Q: What does r²SCAN+rVV10 give for ScIn2I5 (Cm)?
A: The theoretical least direct gap with spin-orbit coupling is 1.97 eV.

Task: estimate the r²SCAN+rVV10 result for monoclinic silicon arsenide.
Answer: bulk modulus 33 GPa

Task: estimate the r2SCAN result for Nb5Ta2W (I4/mmm).
Answer: colour CIELAB (L*) 77, colour CIELAB (a*) 1, colour CIELAB (b*) -1 and colour CIELAB (C*) 1

Q: What does GW (G0W0 from r²SCAN) give for ilmenite-type calcium stannate?
A: The theoretical band gap is 5.47 eV.
Experimentally, it has a band gap of 4.4 eV (powder, optical absorption).